half-Heusler LuNiSb by DFT-LDA -> atomic volume 19 Å^3/atom; vs experimental value: volume = 20.04 Å³/atom (diffraction)